DFT results

Experimentally, unstrained In2S3 (tetragonal defect spinel, I41/amd) has a highest zone-centre phonon of 367 cm⁻¹ (Raman scattering). When rhombohedral indium sulfide [R-3m] (ε_biax = -0.75% in the (0001) plane) is calculated with PET-OMat-S+D3(BJ) (machine-learned potential) (remark: without LO-TO splitting), the highest zone-center phonon frequency is 298 cm-1.
We ran PET-OMat-S (machine-learned potential) on Au2InSb [P21/m] (remark: without LO-TO splitting) and found that its highest zone-center phonon frequency is 134 cm-1.
Measurements on unstrained FeSi (cubic B20, P213) find a highest zone-centre phonon of 436 cm⁻¹ (Raman scattering). When epsilon-iron monosilicide (+2.4% strain along [001], no Poisson relaxation) is calculated with CHGNet 0.3.0 (machine-learned potential) (remark: without LO-TO splitting), the highest zone-center phonon frequency is 234 cm-1.
We ran SevenNet-l3i5 (machine-learned potential) on cubic Na3CaBiSe4 [P-43m] (remark: without LO-TO splitting) and found that its highest zone-center phonon frequency is 231 cm-1.
We ran PBE on orthorhombic BaCaNI [Pmm2] (remark: without LO-TO splitting) and found that its highest zone-center phonon frequency is 397 cm-1.
Measurements on unstrained SiO2 (P41212) find a highest zone-centre phonon of 1196 cm⁻¹ (powder, infrared spectroscopy). We ran BKS (force field) on low cristobalite (silica) (+1.5% [110]/[001] shear strain) (remark: without LO-TO splitting) and found that its highest zone-center phonon frequency is 1236 cm-1.
We ran r2SCAN on B2 YRh [Pm-3m] (at 8 GPa) (remark: without LO-TO splitting) and found that its highest zone-center phonon frequency is 165 cm-1.
When cubic InBSBr4 [F-43m] is calculated with PET-MAD-S 1.6 (machine-learned potential) (remark: without LO-TO splitting), the highest zone-center phonon frequency is 600 cm-1.
We ran PET-OMat-S (machine-learned potential) on CoWSi2 [P4/mmm] (remark: without LO-TO splitting) and found that its highest zone-center phonon frequency is 406 cm-1.
Experimentally, unstrained ZrSiS (tetragonal PbFCl-type, P4/nmm) has a highest zone-centre phonon of 347 cm⁻¹ (single crystal, 300 K, Raman spectroscopy). When tetragonal zirconium silicon sulfide [P4/nmm] (ε_biax = -1.2% in the (001) plane) is calculated with PBEsol (remark: without LO-TO splitting), the highest zone-center phonon frequency is 388 cm-1.
Experimentally, unstrained K2SiF6 (Fm-3m) has a highest zone-centre phonon of 740 cm⁻¹ (powder, infrared absorption in Nujol mull). We ran PBEsol on cubic K2SiF6 [Fm-3m] (+1.5% uniaxial strain along [111]) (remark: without LO-TO splitting) and found that its highest zone-center phonon frequency is 717 cm-1.
We ran PET-OMat-S (machine-learned potential) on BiCuSeO [P4/nmm] (remark: without LO-TO splitting) and found that its highest zone-center phonon frequency is 411 cm-1.
We ran PBE on tetragonal HfGeSi2O8 [I-4m2] (remark: without LO-TO splitting) and found that its highest zone-center phonon frequency is 1024 cm-1.
When tetragonal Sc2InN3 [P4/mmm] (+3% uniaxial strain parallel to [001]) is calculated with MACE-MPA-0 (machine-learned potential) (remark: without LO-TO splitting), the highest zone-center phonon frequency is 531 cm-1.
When orthorhombic GeHfO4 [Cmmm] is calculated with MACE-MPA-0 (machine-learned potential) (remark: without LO-TO splitting), the highest zone-center phonon frequency is 763 cm-1.
We ran PBEsol on cubic Ba2ZrTiO6 [Fm-3m] ((001) in-plane biaxial strain of +2%, no out-of-plane cell relaxation) (remark: without LO-TO splitting) and found that its highest zone-center phonon frequency is 735 cm-1.